{"formula": "rhombohedral YGaN2", "sg": "R-3m", "xc": "PW91", "remark": "without LO-TO splitting", "maximum zone-center phonon frequency (no LO-TO splitting) [cm-1]": 572}
{"formula": "rhombohedral indium monoselenide", "sg": "R3m", "lab value": "highest zone-centre phonon 227 cm⁻¹ (gamma (layered), Raman)", "xc": "SevenNet-l3i5+D3(BJ) (machine-learned potential)", "remark": "without LO-TO splitting", "maximum zone-center phonon frequency (no LO-TO splitting) [cm-1]": 213}
{"formula": "C11b tungsten disilicide", "case": "+1% uniaxial strain along [001]", "lab value": "WSi2 (I4/mmm): highest zone-centre phonon 450 cm⁻¹ (film, Raman scattering)", "xc": "PBEsol", "remark": "without LO-TO splitting", "maximum zone-center phonon frequency (no LO-TO splitting) [cm-1]": 435}
{"formula": "trigonal GeSSe", "sg": "P3m1", "xc": "PBE+D3(BJ)", "remark": "without LO-TO splitting", "maximum zone-center phonon frequency (no LO-TO splitting) [cm-1]": 376}
{"formula": "monoclinic silver carbonate", "xc": "PBEsol", "remark": "without LO-TO splitting", "maximum zone-center phonon frequency (no LO-TO splitting) [cm-1]": 1496}
{"formula": "PdAuSn8", "sg": "C222", "xc": "PBEsol", "remark": "without LO-TO splitting", "maximum zone-center phonon frequency (no LO-TO splitting) [cm-1]": 151}
{"formula": "trigonal MnFeNi", "sg": "P3m1", "xc": "MEAM (force field)", "remark": "without LO-TO splitting", "maximum zone-center phonon frequency (no LO-TO splitting) [cm-1]": 232}
{"formula": "B11 TiAg", "case": "+1.5% uniaxial strain along [100]", "xc": "EAM (force field)", "remark": "without LO-TO splitting", "maximum zone-center phonon frequency (no LO-TO splitting) [cm-1]": 258}